Formula  Symmetry  System  Theory  Bulk modulus B [GPa]  experiment
tetragonal Mn₄NiGa₅  P4/mmm  -  PET-OMat-S (machine-learned potential)  104  -
cubic titanium nickel tin (TiNiSn)  F4̄3m  in the unit cell of ZrNiSn  r²SCAN  83  unstrained TiNiSn (F-43m): bulk modulus = 124.9 GPa
cubic lead(II) oxide (PbO)  Fm3̄m  in the unit cell of BaO  r²SCAN  39  unstrained PbO (phase not stated): bulk modulus = 23.1 GPa
cubic TiMnPtAl  F4̄3m  -  PET-OMat-S (machine-learned potential)  191  -
monoclinic AgZnBi  C2/m  -  PBEsol  63  -
hexagonal TiCr₂RuC₂  P6₃/mmc  -  PET-OMat-S (machine-learned potential)  261  -
tetragonal PdPtAgZn  I4/mmm  -  r²SCAN  160  -
monoclinic Ti₄MoSe₈  C2/m  -  PET-OMat-S (machine-learned potential)  59  -
Ba2Cu2ZnO2S2  I4/mmm  -  MACE-MPA-0 (machine-learned potential)  70  -
TaMo6  Fmmm  -  PET-MAD-S 1.6 (machine-learned potential)  174  -
BaSrMg5Hg5  Pmmm  -  PET-OMat-S (machine-learned potential)  33  -
TaRe2Ga  P4/mmm  -  PET-OMat-S (machine-learned potential)  244  -